Compound & Symmetry & System & Theory & Remark & Calculated Eg^dir [eV] & measured \\
\hline
GeSb2S2Te2 & R3m & +3% (0001) biaxial strain & rVV10 & - & 0.451 & - \\
HfSnPtSe6 & P3m1 & uniaxially strained by -1% along [1-100] & HSEsol & doubtful: the step to a band edge, which was taken from another method's bands, may not hold here & 1.411 & - \\
LaCuPCl & R3m & - & revPBE & - & 2.105 & - \\
Sc3AlN4 & R-3m & uniaxially strained by -0.5% along [11-20] & LAK & - & 2.107 & - \\
InGaSe2 & - & freestanding sheet, same cell size and shape as InGaS2 & GGA-PBE & - & 1.662 & - \\
wurtzite ZnS & - & input structure: wurtzite (B4) & r²SCAN & - & 2.791 & band gap 3.91 eV (2H, 2 K, gap at Gamma) \\
monoclinic In2Ge2O7 & - & uniaxially strained by +1.6% along [100] & GGA-PBE & - & 1.808 & unstrained In2Ge2O7 (C2/m): band gap 4.43 eV \\
SnSi2O6 & C2 & +1.6% biaxial strain in the (001) plane & PBE0@PBE & - & 6.191 & - \\
vacancy-ordered double perovskite K2PtBr6 & - & +1.5% (001) biaxial strain & HSE06@PBE & - & 1.849 & - \\
Ge2SSe & Amm2 & - & HSE03 & - & 1.118 & Ge2SSe (alloy, Pnma): smallest direct gap 1.38 eV (polarised absorption and photoreflectance) \\
zinc-blende SiGe & - & - & GGA-PBEsol & - & 1.364 & - \\
tetragonal BaTiO3 & P4mm & +0.5% (001) biaxial strain & GGA-PBEsol & - & 2.144 & unstrained BaTiO3 (P4mm): smallest direct gap 3.05 eV (298 K, optical absorption) \\